| Compound | Symmetry | System | experiment | Functional | Result |
|---|---|---|---|---|---|
| monoclinic Y$_{2}$O$_{3}$ | C2/m | - | a = 13.892, b = 3.494, c = 8.614 Å (synchrotron powder XRD, on the paper's own axes), density = 5.41 g/cm³ (monoclinic, theoretical (X-ray) density) | r²SCAN | lattice constant a 13.95 Å; lattice constant b 3.489 Å; lattice constant c 8.613 Å; density 5.454 g/cm³; mean distance to the nearest neighbour 2.234 Å; β of the conventional cell 100.2 ° |
| Rb2SCl6 | Fm-3m | -0.5% uniaxial strain along [111] | - | GGA-PBEsol | volume 26 Å³/atom |
| Sn$_{4}$Cu | Ccce | +2% [010] uniaxial strain, lateral dimensions fixed | - | HISS | calculated band gap 0.0 eV |
| Rb$_{3}$Cs$_{3}$H$_{3}$BrCl$_{2}$ | Cm | - | - | GGA-PBEsol | mean electron effective mass 0.49 m_e |
| ordered Cd$_{0.75}$Hg$_{0.25}$Pt | I4/mmm | - | - | PET-OMAD-S (machine-learned potential) | elastic constant C44 60.69 GPa; Poisson's ratio (Hill average) 0.364; longitudinal speed of sound in a polycrystal 3.718 km/s; transverse speed of sound in a polycrystal 1.719 km/s; elastic Debye temperature 225.3 K |
| RuIrGe2 | P4/mmm | - | - | GGA-PBEsol | volume 14 Å³/atom |
| Sr$_{2}$LiO$_{6}$I | R-3 | - | - | PBEsol+D3(BJ) | elastic constant C11 119.9 GPa; elastic constant C12 101.6 GPa; elastic constant C13 54.40 GPa; elastic constant C33 197.8 GPa; elastic constant C44 47.08 GPa |
| CsLiSeO4 | F-43m | - | - | r²SCAN | mean electron effective mass 0.63 m_e |